Calculated properties

With DD-r2SCANH, we obtain for the neutral aluminum self-interstitial in Al₃GaIn₂Sb₆ (P4̄m2) (24-atom cell) a calculated ε(lowest unoccupied) − ε(highest occupied) of 0.000 eV.
With HISS, we obtain for Ag₃Cu₂NiIr (Cm) a mean atomic volume of 14.4 Å3/atom.
With PET-OMat-S (machine-learned potential), we obtain for Ge₅Sb₃ (Pm3̄m) a bulk modulus B of 44 GPa.
With mTASK, we obtain for a (110)-oriented CuAgScY surface (P4mm) (11.9 Å film) an electron work function of 2.72 eV.
Calculations on the (010) surface of AgAuCuSn (P21/m) (9.0 Å film) with HSE06 (remark: doubtful: it includes the strain energy of another functional's geometry) yield a surface energy γ of 0.80 J m-2.
With r2SCAN, we obtain for a (100)-oriented Zn₉Sc₂Ca surface (C2/m) (12.8 Å film) a DOS within ~0.2 eV of EF of 0.547 states/eV per atom.
Calculations on a (101̄0)-oriented Ga₂Rh₂Ge surface (P3̄m1) (7.2 Å film) with r2SCAN+D3(BJ)-ATM yield a surface energy γ of 1.67 J m-2.
Calculations on a (112̄0)-oriented Cu₂PtRh surface (R3m) (4.0 Å film) with HSE06 yield a calculated energy gap of 0.00 eV.
Calculations on a (001)-oriented Mo₂V₇ surface (C2/m) (8.5 Å film) with SCAN+rVV10 yield an electron work function of 3.84 eV.
With HSE06, we obtain for a magnesium substitutional on titanium (6-fold site) in CoTi₂ (Fd3̄m) (1 in 16) a DOS within ~0.4 eV of EF of 0.700 states/eV per atom.
Calculations on a molybdenum substitutional on niobium (site 1 of 5) in PtVNb₁₄ (P4/mmm) (1 in 28) with PBEsol yield a DOS within ~0.4 eV of EF of 1.030 states/eV per atom.
Calculations on Sn₃GaPt₂Ca₂ (Cm) with HSE06 yield a DOS within ~0.2 eV of EF of 0.239 states/eV per atom.
Calculations on a neutral missing lutetium atom in LuRbO₂ (P6₃/mmc) (32-atom cell) with r2SCAN+D3(BJ) yield a total spin moment per cell of 2.98 Bohr magnetons and a maximum local spin moment of 0.475 Bohr magnetons.
With r2SCAN, we obtain for a neutral In-on-Ga antisite in In3GaTeS3 (Pm) (32-atom cell) an average outward movement of the atoms coordinating the defect site of 0.159 Å and a displacement d_max of the most displaced host atom of 0.201 Å.
With HISS, we obtain for the (11-20) surface of CdAlSbS (R3m) (4.3 Å film) a calculated minimum vertical band gap of 3.184 eV.
Calculations on a 2D sheet of ZrSe₂ (zirconium(IV) selenide) (P6̄m2) (5 layers) with HSE03 yield a calculated minimum vertical band gap of 1.585 eV. As measured, bulk ZrSe2 (P-3m1) has a smallest direct gap of 1.61 eV.
With PBEsol, we obtain for a (101)-oriented PtCo surface (P4/nmm) (10.0 Å film) a net magnetic moment μ of 1.06 Bohr magnetons per atom.
Calculations on Pd₄HfCa₃ (P4/mmm) with LAK (remark: doubtful) yield a DOS within ~0.4 eV of EF of 0.481 states/eV per atom.
Calculations on a (100)-oriented orthorhombic gadolinium nickelate surface (5.5 Å film) with r2SCAN yield an electron affinity of 5.63 eV.
With r2SCAN-L, we obtain for a nickel substitutional on cobalt in CoRu₅ (P3̄m1) (16.7% Ni) a DOS within ~0.4 eV of EF of 0.918 states/eV per atom, a spin polarisation in the vicinity of the Fermi level of -5.77 % and a maximum local spin moment of 1.369 Bohr magnetons.
Calculations on a zinc substitutional on silicon in CuYSi (P6₃/mmc) (1 in 8) with r2SCAN yield a lattice parameter along the a axis of 4.119 Å, a c-axis lattice parameter of 7.626 Å, an avg. dopant–NN distance (3 neighbors) of 2.435 Å and a relative change in volume per atom of 0.309 %.
Calculations on ordered Ba₀.₅Sr₀.₂₅Ca₀.₂₅Se₀.₇₅S₀.₂₅ (Pm) with HSE06 yield a harmonic average of the effective mass of holes over crystal directions of 0.486 mₑ and a formation energy referenced to the P2/m phases of Ba₂SrCaSe₄ and Ba₂SrCaS₄ of 3.580 meV per atom.
With AM05, we obtain for W₂ULaB₈ (Amm2) (remark: doubtful: it includes the strain energy of another functional's geometry) a ΔEf of -0.49 eV per atom.
With r2SCAN, we obtain for a (100)-oriented AgTaZr surface (P4/nmm) (8.5 Å film) a surface energy γ of 1.96 J m-2.